First-principles data

In2Al2Se3Te3, neutral antisite tellurium on the indium sublattice (5-fold site) in a sheet, 20-atom cell by HSEsol -> theoretical widest band gap in the vicinity of the Fermi level 0.231 eV, theoretical E_gap (HOMO-LUMO) 0.000 eV
tetragonal lead titanium oxide, neutral antisite lead on the titanium sublattice, under +2% of biaxial strain in the (001) plane, 40-atom cell by HSE06 -> theoretical widest band gap in the vicinity of the Fermi level 2.894 eV, theoretical E_gap (HOMO-LUMO) 2.894 eV
KCuZrS3 (Cmcm), copper-site lead, 1 in 6 by LAK -> theoretical widest band gap in the vicinity of the Fermi level 1.082 eV, theoretical E_gap (HOMO-LUMO) 0.000 eV; vs measured: undoped KCuZrS3 (Cmcm): band gap = 1.4 eV (powder, diffuse reflectance)
Hf2ZrS4Se2 (C2/m) by LDA -> theoretical widest band gap in the vicinity of the Fermi level 0.625 eV, theoretical E_gap (HOMO-LUMO) 0.625 eV
W3MoSe4Te4 (Cm) by HSEsol -> theoretical widest band gap in the vicinity of the Fermi level 1.066 eV, theoretical E_gap (HOMO-LUMO) 1.066 eV
Sn4S7Se (R3m) by HSE06@PBE -> theoretical widest band gap in the vicinity of the Fermi level 1.708 eV, theoretical E_gap (HOMO-LUMO) 1.708 eV
Ge3Si3N8 (Pm), neutral nitrogen-site vacancy (site 4 of 8), 28-atom cell by PBEsol -> theoretical widest band gap in the vicinity of the Fermi level 0.926 eV, theoretical E_gap (HOMO-LUMO) 0.000 eV
SrTiGeO5 (P21/c) by HSE06+D3(BJ)-ATM -> theoretical widest band gap in the vicinity of the Fermi level 4.588 eV, theoretical E_gap (HOMO-LUMO) 4.588 eV
rock-salt cesium fluoride, neutral fluorine interstitial, 32-atom cell by r2SCAN -> theoretical widest band gap in the vicinity of the Fermi level 6.179 eV, theoretical E_gap (HOMO-LUMO) 0.000 eV; vs measured: undoped CsF (Fm-3m): band gap = 10.0 eV
2H-zinc(II) selenide by r2SCAN -> theoretical widest band gap in the vicinity of the Fermi level 1.923 eV, theoretical E_gap (HOMO-LUMO) 1.923 eV; vs measured: band gap = 2.83 eV (wurtzite, 300 K, direct)
Zn6S3SeTe2 (Pmm2) by PBE -> theoretical widest band gap in the vicinity of the Fermi level 1.183 eV, theoretical E_gap (HOMO-LUMO) 1.183 eV
Ca4GeN4 (P21/c), Pb substituting for Ge, 1 in 4 by PBEsol -> theoretical widest band gap in the vicinity of the Fermi level 1.251 eV, theoretical E_gap (HOMO-LUMO) 1.251 eV
wurtzite aluminum nitride (P63mc) by PBE0@PBE -> theoretical widest band gap in the vicinity of the Fermi level 6.179 eV, theoretical E_gap (HOMO-LUMO) 6.179 eV; vs measured: band gap = 6.0 eV (hexagonal)
InAl2N3 (P3m1), Ga substituting for Al (site 3 of 4), 1 in 12 by PBEsol -> theoretical widest band gap in the vicinity of the Fermi level 0.657 eV, theoretical E_gap (HOMO-LUMO) 0.657 eV
InGa5P5As (P3m1), neutral antisite arsenic on the indium sublattice, 48-atom cell by HSE06 -> theoretical widest band gap in the vicinity of the Fermi level 0.791 eV, theoretical E_gap (HOMO-LUMO) 0.791 eV
CdZn3O4 (Amm2) by HSEsol -> theoretical widest band gap in the vicinity of the Fermi level 1.821 eV, theoretical E_gap (HOMO-LUMO) 1.821 eV; vs measured: CdZn3O4 (alloy, P63mc): band gap = 2.46 eV (film, near-band-edge luminescence)